PBE+U run on Gd2VB2 in Pnma finished: max. atomic spin moment m_s = 6.950 Bohr magnetons
DFT (r2SCAN) run on MgTiCrO5 in P-1 finished: max. atomic spin moment m_s = 1.960 Bohr magnetons
DFT (PBEsol) run on ordered FeCo2In0.5Al0.5 in R-3m finished: max. atomic spin moment m_s = 2.737 Bohr magnetons
DFT (PBEsol) run on La2FeAlO6 in Fm-3m, at 7.5 GPa finished: max. atomic spin moment m_s = 0.868 Bohr magnetons
DFT (r2SCAN) run on Mn2SbPSe6, two-dimensional crystal finished: max. atomic spin moment m_s = 3.925 Bohr magnetons
PBEsol+U run on KNaMnF4 in Amm2 finished: max. atomic spin moment m_s = 4.131 Bohr magnetons
DFT (LDA) run on GdB6 in Pm-3m finished: max. atomic spin moment m_s = 7.025 Bohr magnetons [expt.: ordered moment 6.9 μB (for Gd, by neutron diffraction)]
hybrid DFT (HSE06) run on Mg14CuCoO16 in P4/mmm finished: max. atomic spin moment m_s = 2.597 Bohr magnetons
LDA (VWN) run on CrAlO2Cl2 in Pmm2, +3% uniaxial strain along [010] finished: max. atomic spin moment m_s = 2.578 Bohr magnetons
DFT (r2SCAN) run on Co2FeAl3O8 in R-3m finished: max. atomic spin moment m_s = 4.090 Bohr magnetons
PW91 run on Fe3Co2Ni in P4/mmm, +3% uniaxial strain along [001] finished: max. atomic spin moment m_s = 2.673 Bohr magnetons
DFT (r2SCAN) run on LiCoTi2F11 in C2/m finished: max. atomic spin moment m_s = 2.790 Bohr magnetons
DFT (r2SCAN) run on FeVCrO4 in Imma finished: max. atomic spin moment m_s = 3.700 Bohr magnetons
DFT (r2SCAN) run on Rb2NiSn2O6 in C222_1 finished: max. atomic spin moment m_s = 1.640 Bohr magnetons
DFT (PBE) run on Y5Fe2Co3Ga in Cmcm finished: max. atomic spin moment m_s = 1.620 Bohr magnetons
DFT (PBE) run on Cs2MnS2 in Ibam, -1% uniaxial strain along [001] finished: max. atomic spin moment m_s = 4.077 Bohr magnetons, strain energy = 0.449 meV atom⁻¹, uniaxial stress (+ tensile, − compressive) = -0.382 GPa